{"compound": "Sc3RhPd2Ga3", "space_group": "P-62m", "method": "r2SCAN", "cell parameter a [angstrom]": 7.326, "cell length c [angstrom]": 3.272, "density [g/cm³]": 7.203, "average distance from each atom to its closest neighbor [angstrom]": 2.686}
{"compound": "In2B4PSb5", "space_group": "P3m1", "system": "ε_biax = +0.75% in the (0001) plane", "method": "LDA", "average DOS within approximately ±0.4 eV of the Fermi level [states/eV per atom]": 0.343}
{"compound": "Ba4Bi2Se", "space_group": "I4/mmm", "method": "PBEsol", "remark": "doubtful: the gap is so narrow that the bands may be inverted", "hole effective mass (harmonic mean over directions) [m0]": 0.355}
{"compound": "Cu8GaGe2", "space_group": "Immm", "method": "PBEsol", "bulk modulus B [GPa]": 135}
{"compound": "Fe6In2SnPb3", "space_group": "Imm2", "system": "at a pressure of 3 GPa", "method": "HSE06", "remark": "not the ground state", "calculated bandgap energy [eV]": 0.00}
{"compound": "Li2InGaSe2Te2", "space_group": "C2", "method": "HSE06", "calculated bandgap energy [eV]": 2.55}
{"compound": "CsSbF4", "space_group": "C2", "method": "LDA", "effective mass of electrons [m0]": 1.39}
{"compound": "Sc2AuTl", "space_group": "P4/mmm", "method": "mBEEF", "E_form [eV/atom]": -0.73}
{"compound": "Ni5In3", "space_group": "Cmmm", "system": "ε_biax = +1.6% in the (010) plane, all other strains zero", "method": "HSE06", "remark": "doubtful: the k-mesh, or the interpolation on it, may be too coarse", "average DOS within approximately ±0.2 eV of the Fermi level [states/eV per atom]": 0.417}
{"compound": "HgAsN", "space_group": "P3m1", "method": "LDA", "average DOS within approximately ±0.2 eV of the Fermi level [states/eV per atom]": 0.170, "mean carrier speed at the Fermi energy [10⁵ m/s]": 4.381}
{"compound": "β-V2O5", "space_group": "P21/m", "method": "HSE06+D3(BJ)", "calculated E_g^dir [eV]": 3.147, "experiment": "V2O5 (Pmmn): smallest direct gap 2.3 eV (powder, diffuse reflectance)"}
{"compound": "Ba2CuP2", "space_group": "Cmc21", "system": "[100]–[001] shear strain: +4.5%", "method": "r2SCAN", "average distance from each atom to its closest neighbor [angstrom]": 2.661, "minimum distance from P to its nearest neighbors [angstrom]": 2.282, "longest P–X distance (X = first-shell neighbor) [angstrom]": 2.323}
{"compound": "CGe13Si2", "space_group": "P3m1", "system": "ε_biax = +2% in the (0001) plane, all other strains zero", "method": "GFN1-xTB (tight binding)", "average DOS within approximately ±0.4 eV of the Fermi level [states/eV per atom]": 0.140, "ΔE vs. the undeformed cell [meV/atom]": 10.29, "average in-plane stress (tensile positive) [GPa]": 3.426}
{"compound": "PdNiSn4", "space_group": "P4/mmm", "method": "SevenNet-l3i5 (machine-learned potential)", "lowest optical-branch frequency at the BZ center (negative for an imaginary mode) [cm⁻¹]": 44.36}
{"compound": "CaLaIr3Rh", "space_group": "R-3m", "method": "PET-MAD-S 1.6 (machine-learned potential)", "remark": "without LO-TO splitting", "top zone-centre optical mode [cm⁻¹]": 223}
{"compound": "Ni3Cu3Ga2", "space_group": "Pmmm", "method": "r2SCAN", "cell parameter a [angstrom]": 3.616, "cell length b [angstrom]": 3.683, "cell length c [angstrom]": 6.911, "density [g/cm³]": 9.133, "average distance from each atom to its closest neighbor [angstrom]": 2.490}
{"compound": "NaCl3", "space_group": "R-3m", "system": "+0.5% uniaxial strain along [1-100]", "method": "HSE06", "effective mass of electrons [m0]": 0.74}
{"compound": "LaAu2Hg2", "space_group": "I4/mmm", "method": "MS2", "E_form [eV/atom]": -0.50}
{"compound": "Y4Ge2SeS", "space_group": "R3m", "method": "r2SCAN", "density [g/cm³]": 5.098, "average distance from each atom to its closest neighbor [angstrom]": 2.875, "cell parameter a [angstrom]": 4.047, "cell length c [angstrom]": 84.30, "⟨d⟩ from the Ge site to its 6 NNs [angstrom]": 2.847}
{"compound": "SiGe3N4O2", "space_group": "P1", "method": "PBEsol", "remark": "doubtful", "hole effective mass (harmonic mean over directions) [m0]": 2.551}
{"compound": "ordered Si0.5Sn0.5", "space_group": "P63mc", "system": "ε_biax = +2% in the (0001) plane", "method": "PET-OMAD-S (machine-learned potential)", "average volume per atom [Å³/atom]": 27.7}
{"compound": "Co2PdNi9", "space_group": "P4/mmm", "method": "PBEsol", "average volume per atom [Å³/atom]": 10.8}
{"compound": "CoPSe4", "space_group": "C2/m", "method": "HSE06", "calculated E_g^dir [eV]": 0.588}
{"compound": "Sn3O4", "space_group": "P21/c", "system": "-1.5% uniaxial strain along [001]", "method": "AK13", "effective mass of electrons [m0]": 0.61}